Simulation summary

When NbRu5Al4 (P4/mmm) (at 5 GPa) is calculated with PET-OMat-S (machine-learned potential), the volume per atom is 13.8 Å³/atom. We ran r2SCAN on Nb5Mo3 (P4/mmm, No. 123) and found that its volume per atom is 17.0 Å³/atom. When HfPd9Sn2 (P4/mmm) is calculated with HSE06, the volume per atom is 15.9 Å³/atom. We ran PBEsol on Sr4Cr3O10 (I4/mmm, No. 139) ((001) biaxial strain, ε = -0.8%) (remark: not the ground state) and found that its volume per atom is 11.6 Å³/atom. We ran PET-OMat-S (machine-learned potential) on Nb3Si2 (P4/mbm, No. 127) and found that its volume per atom is 16.1 Å³/atom. We ran SevenNet-l3i5 (machine-learned potential) on RuRh2Al3 (P-3m1, No. 164) and found that its volume per atom is 13.5 Å³/atom. Experimentally, Bi (R-3m) has a volume of 35.38 Å³/atom (diffraction). We ran PBEsol on Bi-IV and found that its volume per atom is 30.9 Å³/atom. When WSnS2Se2 (R3m, No. 160) (at p = 3 GPa) is calculated with r2SCAN+D3(BJ), the volume per atom is 20.2 Å³/atom.